When a bromine-for-magnesium substitution in cubic MgO2 (1 in 8) is calculated with HSE06 hybrid DFT, the calculated largest eigenvalue gap in the neighborhood of the Fermi level is 2.578 eV, the calculated HOMO-LUMO gap is 1.840 eV, the net spin magnetisation per cell is 3 Bohr magnetons and the largest single-site spin moment (m_max) is 1.181 Bohr magnetons. When MgO2 (Pa-3) is measured, the optical gap is 4.41 eV (nanostructure, UV-Vis absorption).
We ran LAK on a tantalum-for-hafnium substitution in Hf2Pt2AlSb [No. 43] (1 in 8) and found that its calculated largest eigenvalue gap in the neighborhood of the Fermi level is 1.331 eV and its calculated HOMO-LUMO gap is 0.000 eV.
We ran HSE06 hybrid DFT on a carbon-for-oxygen substitution in cubic inverse perovskite Ca3GeO (1 in 8) (remark: doubtful: the moment doesn't fit the electron count, so bands are partly filled on this k-mesh) and found that its calculated largest eigenvalue gap in the neighborhood of the Fermi level is 0.407 eV, its calculated HOMO-LUMO gap is 0.000 eV, its net spin magnetisation per cell is 1.25 Bohr magnetons and its largest single-site spin moment (m_max) is 0.178 Bohr magnetons. In the lab, undoped Ca3GeO (Imma) shows a band gap of 0.8 eV (powder, diffuse reflectance).
We ran RS-DDH on Rh substituting for Mg in chalcopyrite MgSiAs2 [I-42d] (1 in 16) (remark: doubtful) and found that its calculated largest eigenvalue gap in the neighborhood of the Fermi level is 0.699 eV and its calculated HOMO-LUMO gap is 0.699 eV. Experimentally, undoped MgSiAs2 (I-42d) has a band gap of 1.83 eV.
We ran vdW-DF3-opt1 on a sulfur-for-oxygen substitution (site 1 of 3) in ScAg3As2O8 [No. 12] (1 in 16) and found that its calculated largest eigenvalue gap in the neighborhood of the Fermi level is 0.742 eV and its calculated HOMO-LUMO gap is 0.742 eV.
When LiNbIrAl [No. 216] is calculated with LAK, the calculated largest eigenvalue gap in the neighborhood of the Fermi level is 0.488 eV and the calculated HOMO-LUMO gap is 0.488 eV.
We ran HSE06 hybrid DFT on neutral antisite selenium on the sulfur sublattice (site 5 of 5) in Pb5SnS5Se [No. 6] (24-atom cell) and found that its calculated largest eigenvalue gap in the neighborhood of the Fermi level is 0.476 eV and its calculated HOMO-LUMO gap is 0.476 eV.
We ran revPBE0 on the neutral selenium vacancy in CsMgAgSe2 [No. 12] (30-atom cell) and found that its calculated largest eigenvalue gap in the neighborhood of the Fermi level is 3.120 eV and its calculated HOMO-LUMO gap is 3.120 eV.
When a bismuth-for-tellurium substitution in Cu2ZnSiS2Te2 [No. 42] (1 in 8) is calculated with HSE06 hybrid DFT, the calculated largest eigenvalue gap in the neighborhood of the Fermi level is 0.355 eV and the calculated HOMO-LUMO gap is 0.000 eV.
When P substituting for Te in Ag2TeI4 [I4/m] (1 in 4) is calculated with M06-SX, the calculated largest eigenvalue gap in the neighborhood of the Fermi level is 1.672 eV, the calculated HOMO-LUMO gap is 1.672 eV, the net spin magnetisation per cell is 1 Bohr magnetons and the largest single-site spin moment (m_max) is 0.403 Bohr magnetons.
When In substituting for Ga in Sc2GaAl2N5 [R-3m] (1 in 4) is calculated with r2SCAN+D3(BJ), the calculated largest eigenvalue gap in the neighborhood of the Fermi level is 1.670 eV and the calculated HOMO-LUMO gap is 1.670 eV.
When neutral antisite thallium on the silver sublattice in Na2AgTlF6 [No. 146] (40-atom cell) is calculated with DSH, the calculated largest eigenvalue gap in the neighborhood of the Fermi level is 5.600 eV and the calculated HOMO-LUMO gap is 5.600 eV.
We ran HSE06 hybrid DFT on a bismuth-for-mercury substitution in MgHgO2 [No. 166] (1 in 13) and found that its calculated largest eigenvalue gap in the neighborhood of the Fermi level is 1.177 eV, its calculated HOMO-LUMO gap is 0.873 eV, its net spin magnetisation per cell is 1 Bohr magnetons and its largest single-site spin moment (m_max) is 0.299 Bohr magnetons.
We ran HSEsol on Na4GeO4 [No. 2] and found that its calculated largest eigenvalue gap in the neighborhood of the Fermi level is 4.671 eV and its calculated HOMO-LUMO gap is 4.671 eV.
When a neutral O vacancy (site 1 of 2) in K2Zn3O4 [C2/c] (36-atom cell) is calculated with r2SCAN0, the calculated largest eigenvalue gap in the neighborhood of the Fermi level is 3.607 eV and the calculated HOMO-LUMO gap is 3.607 eV.
When SnTaNbO6 [No. 8] is calculated with r2SCAN50, the calculated largest eigenvalue gap in the neighborhood of the Fermi level is 5.945 eV and the calculated HOMO-LUMO gap is 5.945 eV.